DFT results

When BeO (P6222) is calculated with DD-r2SCANH, the calculated bandgap energy is 10.44 eV. When BeO (wurtzite, P63mc) is measured, the band gap is 10.6 eV.
When Al3Cd2Ag3O8 (P-4) is calculated with HSE06, the calculated bandgap energy is 1.67 eV.
We ran r2SCAN+rVV10 on Sn5Te4 (P4/nmm) and found that its calculated bandgap energy is 0.00 eV.
We ran HSE06 on NaAlO2 (P41212) and found that its calculated bandgap energy is 5.53 eV.
We ran r2SCAN+U on MoTiNiO6 (C2/c) and found that its calculated bandgap energy is 2.28 eV.
We ran PBEsol on FeLuGe2 (Cmcm) and found that its calculated bandgap energy is 0.00 eV.
We ran optB86b-vdW on GeSe (Pmn21) and found that its calculated bandgap energy is 0.38 eV. As measured, GeSe (Pnma) has a band gap of 1.08 eV (indirect).
When TiZn2Sr2N4 (P-1) is calculated with r²SCAN, the calculated bandgap energy is 2.31 eV.
We ran r²SCAN on InNb3O6 (P-1) and found that its calculated bandgap energy is 0.00 eV.
When Nb3Ba3HO8 (C2/m) is calculated with r²SCAN, the calculated bandgap energy is 0.00 eV.
We ran r²SCAN on Ta2MgO4 (Pbcn) (spin-paired calculation) and found that its calculated bandgap energy is 1.88 eV.
We ran HSE06 on RuGdO3 (Cmcm) and found that its calculated bandgap energy is 2.14 eV.
We ran HSE06 on Li6NI3 (Fm-3m) and found that its calculated bandgap energy is 3.56 eV.
When La3YSc3AlO12 (P1) is calculated with HSE06, the calculated bandgap energy is 6.01 eV.
When Th2COTe (Cccm) is calculated with HSE06, the calculated bandgap energy is 1.48 eV.
We ran r2SCANh on ZrAgNS (Pmn21) and found that its calculated bandgap energy is 2.36 eV.
We ran r²SCAN on CaHf5Pd (Pmma) and found that its calculated bandgap energy is 0.00 eV.
When AcS2 (C2/m) is calculated with DD-RSH-CAM with spin-orbit coupling, the calculated bandgap energy is 2.08 eV.
We ran r2SCAN+U on Cu3Mo2O10 (P21/c) and found that its calculated bandgap energy is 0.24 eV.
When FeMnLaS4 (Imma) is calculated with r²SCAN, the calculated bandgap energy is 0.51 eV.
We ran evGW0 on GeP2 (Pbam) and found that its calculated bandgap energy is 2.15 eV.
We ran HSE06 on delafossite CuLaO2 (R-3m) and found that its calculated bandgap energy is 3.87 eV.
When MnNiAs (P-62m) is calculated with r²SCAN, the calculated bandgap energy is 0.00 eV.
When TaN2 (Pcca) is calculated with HSE06, the calculated bandgap energy is 0.00 eV.
When In4(C4H10S)F12·H2O (P1) is calculated with r²SCAN, the calculated bandgap energy is 2.97 eV.
We ran r²SCAN on NiCrSi2 (R3) (spin-paired calculation) and found that its calculated bandgap energy is 0.00 eV.
When AlGe5 (Cmcm) (spin-paired calculation) is calculated with r²SCAN, the calculated bandgap energy is 0.00 eV.
We ran HSE06 on GaO (P42/m) and found that its calculated bandgap energy is 3.50 eV.
When ZrFe2O4 (I-4) is calculated with HSE06, the calculated bandgap energy is 1.92 eV.
We ran r²SCAN on CoAl3O6 (Pc) and found that its calculated bandgap energy is 1.90 eV.
We ran r2SCAN+rVV10 on BiSi2Se6 (P21/c) and found that its calculated bandgap energy is 1.69 eV.
When IrCrSi2 (Pna21) is calculated with r²SCAN, the calculated bandgap energy is 0.00 eV.